At the DFT (PBE) level, B2AsSb in P3m1 ((0001) biaxial strain, ε = -0.8%) shows a strain-induced change in total energy of 2.142 meV atom⁻¹ and an average in-plane stress (σxx + σyy)/2 (tensile > 0) of -2.487 GPa.
According to DFT (PBEsol), SrSnNb2O6 in P4/mmm has an electronic DOS in a window of about ±0.2 eV centered on the Fermi energy of 0.342 states/eV per atom.
At the DFT (PBE) level, ScBi2Ag3Se6 in P-3m1 (remark: doubtful) shows a computed smallest direct gap of 0.880 eV.
At the PET-MAD-S 1.6 (machine-learned potential) level, cubic ScN ((001) biaxial strain, ε = +0.8%) shows a strain-induced change in total energy of 1.973 meV atom⁻¹ and an average in-plane stress (σxx + σyy)/2 (tensile > 0) of 3.521 GPa.
According to PET-OMAD-S (machine-learned potential), Rb2TeO3 in C2/m ((010) biaxial strain, ε = +2%) has a cell volume per atom of 24.0 Å³/atom. Measurements on unstrained Rb2TeO3 (C2/m) find a volume of 22.73 Å³/atom (diffraction).
At the MACE-MPA-0 (machine-learned potential) level, TiHfCaEuO6 in F-43m shows an E_f of -3.35 eV per atom.
According to DFT (PBE), Pt2Co3Mn5 in P4/mmm has a cell volume per atom of 13.0 Å³/atom.
According to DFT (PBE), AgAsO3 in C2/c has a minimum first-shell distance around O of 1.668 angstrom and a longest center-to-vertex distance in the O coordination polyhedron of 1.805 angstrom.
According to DFT (PBE), Zn3Cd2MnO6 in P3m1 has an E_f of -1.24 eV per atom.
According to PET-OMat-S (machine-learned potential), GaInGe in P63/mmc (remark: doubtful: it relaxed to a cell whose proportions differ from the given one's by over 8%) has a VRH shear modulus G of 9.74 GPa, a VRH Young's modulus of 26.86 GPa, an elastic stiffness coefficient c11 of 67.40 GPa, an elastic stiffness coefficient c12 of 46.72 GPa, an elastic stiffness coefficient c13 of 28.84 GPa and an elastic stiffness coefficient c33 of 32.32 GPa.
At the SCAN level, Ta2ZrC3 in Immm shows an electronic DOS in a window of about ±0.4 eV centered on the Fermi energy of 0.272 states/eV per atom.
At the optB86b-vdW level, Si4GeC3 in P-43m (+1% [111] uniaxial strain) (remark: doubtful) shows an electronic DOS in a window of about ±0.2 eV centered on the Fermi energy of 0.110 states/eV per atom.
According to DFT (PBEsol), BiLiO3 in R-3c has a VRH shear modulus G of 64.24 GPa, a VRH Young's modulus of 162.7 GPa, an elastic stiffness coefficient c11 of 206.4 GPa, an elastic stiffness coefficient c12 of 76.18 GPa and an elastic stiffness coefficient c13 of 79.13 GPa.
At the DFT (PBE) level, MoWCSi in P3m1 shows an electronic DOS in a window of about ±0.2 eV centered on the Fermi energy of 0.344 states/eV per atom and an average Fermi velocity of 4.440 10⁵ m/s.
At the DFT (PBE) level, Al2AgTi in P4/mmm (at a pressure of 3 GPa) shows a cell volume per atom of 15.8 Å³/atom.
At the rSCAN level, half-Heusler SnNiTi in F-43m shows a cell volume per atom of 17.1 Å³/atom. Experiment gives it a volume of 17.47 Å³/atom (diffraction).